DFT results

EAM (force field) gives cubic NiPt [Pm-3m] a volume of 12 Å³/atom.

PBE+D3(BJ) predicts that AuO2 [Cmcm] (-1.5% biaxial strain in the (001) plane) (remark: doubtful) has a volume of 13 Å³/atom.

DFT-PBEsol gives trigonal HfZrTiN3 [P3m1] (biaxially strained by +0.75% in the (0001) plane) a volume of 11 Å³/atom.

DFT (LDA) predicts that trigonal GaBNAs [P3m1] has a volume of 14 Å³/atom.

DFT-r2SCAN predicts that tetragonal Li3ScF2Cl4 [I4/mmm] has a theoretical band gap of 4.6 eV.

DFT (LDA) predicts that trigonal HfSSe [P3m1] (biaxially strained by +3% in the (0001) plane) has a lowest optical phonon at the zone centre (negative if imaginary) of 107.0 cm⁻¹.

DFT-PBEsol predicts that monoclinic AsGa2Al3N6 [Cm] (remark: doubtful: the cell's symmetry or starting geometry may have kept it from a lower structure) has a volume of 11 Å³/atom.

DFT-PBE predicts that monoclinic Ca2HfRuO6 [C2/m] (using the Sr2HfRuO6 cell parameters) has a density of states within about 0.2 eV of the Fermi level of 0.347 states/eV per atom, a spin polarisation near the Fermi level of -99.95 % and a largest spin moment on one atom of 1.119 μB.

CHGNet 0.3.0 (machine-learned potential) gives CdZnSSe [P3m1] (-1% biaxial strain in the (0001) plane) a volume of 25 Å³/atom.

MACE-MPA-0 (machine-learned potential) predicts that cubic AgTe3 [Im-3m] has a bulk modulus of 47 GPa.

DFT-r2SCAN gives orthorhombic HfV2O6 [C222] (biaxially strained by -3% in the (100) plane) a net moment of 0.2 μB/atom.

PET-OMat-S (machine-learned potential) predicts that monoclinic GeSi7 [Pm] (remark: without LO-TO splitting) has a top optical phonon of 496 cm-1.

SevenNet-0 (machine-learned potential) predicts that epsilon-FeSi [P2_13] (under uniaxial strain of -1.5% in the [111] direction) has a volume of 11 Å³/atom.

revPBE predicts that hexagonal Na2LiSbO4 [P-6m2] has an energy of formation of -1.2 eV/atom.

DFT (LDA) predicts that hexagonal MgCd2S3 [P6_3mc] (biaxially strained by +2% in the (10-10) plane) has a theoretical band gap of 1.1 eV.

MACE-MPA-0 (machine-learned potential) predicts that trigonal CdHgSSe [P3m1] (biaxially strained by -1% in the (0001) plane) has an energy relative to the unstrained cell of 1.321 meV/atom and a mean in-plane stress, positive in tension of -0.747 GPa.

DFT-PBE gives InGaAlN3 [Cm] (-1.2% biaxial strain in the (010) plane) a hole mass (harmonic mean over directions) of 0.542 m_e, an energy relative to the unstrained cell of 3.849 meV/atom and a mean in-plane stress, positive in tension of -3.875 GPa.

r2SCAN+D3(BJ) gives hexagonal HgMgS2 [P6_3mc] a theoretical band gap of 1.2 eV.

rev-vdW-DF2 predicts that Mo4SSe7 [Pm] has a lattice constant a of 5.688 Å, a lattice constant b of 3.285 Å, a lattice constant c of 12.96 Å, a density of 6.642 g/cm³, a mean distance to the nearest neighbour of 2.506 Å and a β of the conventional cell of 90.01 °.

HSEsol gives Cd3Hg3SSe5 [P3m1] a theoretical smallest direct gap of 0.340 eV.

MACE-MPA-0 (machine-learned potential) predicts that trigonal MgZn3S3Te [P3m1] (under uniaxial strain of -1.5% in the [11-20] direction) (remark: without LO-TO splitting) has a top optical phonon of 336 cm-1.

DFT-r2SCAN predicts that Ni3PtSi4 [Pm] (-2.4% uniaxial strain along [001]) has a density of states within about 0.2 eV of the Fermi level of 0.244 states/eV per atom, an energy relative to the unstrained cell of 3.934 meV/atom and a uniaxial stress, positive in tension of -4.264 GPa.

DFT-PBEsol gives monoclinic FePt3B4 [Pm] a density of 14.35 g/cm³, a mean distance to the nearest neighbour of 1.997 Å, a lattice constant a of 4.124 Å, a lattice constant b of 3.189 Å, a lattice constant c of 6.182 Å and a β of the conventional cell of 103.1 °.

PET-OMat-S (machine-learned potential) gives CoNiGeSi [Pm] (+1% biaxial strain in the (001) plane) an energy relative to the unstrained cell of 1.814 meV/atom and a mean in-plane stress, positive in tension of 2.324 GPa.

DFT-PBEsol gives tetragonal Y2RhZn [P4/mmm] (biaxially strained by +3% in the (001) plane) a volume of 21 Å³/atom.

DFT-PBE predicts that O3-NaScO2 [R-3m] has a volume of 12 Å³/atom. Experimentally, it has a volume of 11.77 Å³/atom (diffraction).

PET-OMAD-S (machine-learned potential) predicts that hexagonal BaAlBO3F2 [P-62c] (biaxially strained by -1% in the (0001) plane) has a volume of 12 Å³/atom. In the lab, unstrained BaAlBO3F2 (P63/m) shows a volume of 12.12 Å³/atom (diffraction).

DFT-PBEsol predicts that monoclinic Zn2SnGeN4 [Pc] (under uniaxial strain of +1% in the [100] direction) has a longest distance from Ge to its first shell of neighbours of 1.904 Å and a mean transverse strain of -0.222 %.

PBE+D3(BJ) predicts that monoclinic TaNb3Te8 [P2/m] has a theoretical band gap of 0.0 eV.

PW91 predicts that monoclinic Pt2Ni2GeSi3 [Pm] has a density of states within about 0.2 eV of the Fermi level of 0.261 states/eV per atom.

revPBE gives hexagonal MoP [P-6m2] (biaxially strained by -2% in the (0001) plane) a volume of 14 Å³/atom. In the lab, unstrained MoP (P-6m2) shows a volume of 14.35 Å³/atom (diffraction).

PBEsol+D3 gives WZ GaAs (remark: without LO-TO splitting) a top optical phonon of 273 cm-1. Experiment gives GaAs (P63mc) a highest zone-centre phonon of 267 cm⁻¹ (nanostructure, Raman scattering at room temperature).